Calculations on Cs₄PdNiAs₄ (C2/m) with PET-OMat-S (machine-learned potential) yield a mean atomic volume of 34.6 Å³/atom.
With PET-OMat-S (machine-learned potential), we obtain for fluorite-type Al₂Cu (Fm3̄m) (at 20 GPa) a lowest zone-centre optic mode frequency (negative when imaginary) of 327.4 cm⁻¹.
With DFT (PBEsol), we obtain for Sn₂Mg₃As₂O₂ (I4/mmm) a density of 5.166 g/cm^3, an avg. NN distance rNN of 2.443 Å, a unit-cell parameter a of 4.166 Å, a lattice parameter c of 18.23 Å and an average Sn-site bond length (4 nearest neighbors) of 2.586 Å.
Calculations on ZrO2 (P42/nmc) (-2.4% biaxial strain in the (001) plane) with DFT (PBEsol) yield a mean atomic volume of 10.7 Å³/atom. As measured, unstrained ZrO2 (P42/nmc) has a volume of 11.16 Å³/atom (diffraction).
With DFT (r2SCAN), we obtain for CSi₇ (P3m1) a theoretical Eg of 0.00 eV.
With PET-MAD-S 1.6 (machine-learned potential), we obtain for AuBe (R3̄m) (remark: doubtful: it relaxed to a cell whose proportions differ from the given one's by over 8%) a formation energy per atom of 0.09 eV atom⁻¹.
Calculations on ordered Sc₀.₅In₀.₅N (R3̄m) with DFT (PBE) (remark: doubtful) yield an average electron effective mass of 0.21 m0.
With revPBE, we obtain for galena (PbS) (+2.4% uniaxial strain along [001]) (remark: doubtful: the differences between the cells may be largely numerical noise or rounding; without LO-TO splitting) a highest-frequency Γ mode without LO–TO splitting of 55 cm⁻¹. In the lab, unstrained PbS (Fm-3m) shows a highest zone-centre phonon of 65 cm⁻¹ (at 300 K).